Simulation summary

SCAN gives the (11-20) surface of SnGeSi4 (space group P3m1) (4.0 Å film, hydrogen-capped) an electron affinity of 2.96 eV.

DFT (PBEsol) predicts that the (100) surface of CeRuPO (space group P4/nmm) (7.9 Å film) has a surface energy of 1.76 J/m2.

PET-OMAD-S (machine-learned potential) predicts that ε-Ti2N (space group P42/mnm) has a formation energy of -1.49 eV/atom. Experimentally, it has a formation enthalpy of -397.4 kJ/mol (handbook value quoted as experimental).

HSE06@PBE gives the lithium gallium aluminum oxide Li2GaAlO4 (space group C2/m) a computed smallest direct gap of 6.462 eV.